Computed values

PBEsol, quasi-harmonic to first order run on MgZn3Te4 (P-4m2) finished: direction-averaged linear CTE at room temperature from PBEsol = 7.4 ppm/K, average linear thermal expansion coefficient from 300 to 1000 K calculated with PBEsol = 7.9 ppm/K, thermodynamic Gruneisen parameter γth from PBEsol at room temperature = 0.75
the RPA on the volume (on PBEsol's orbitals) run on lithium pyrosilicate (Li6Si2O7) (P-42_1m) finished: volume in the random-phase approximation = 9.63 Å³/atom; vs experiment: volume = 9.68 Å³/atom (diffraction)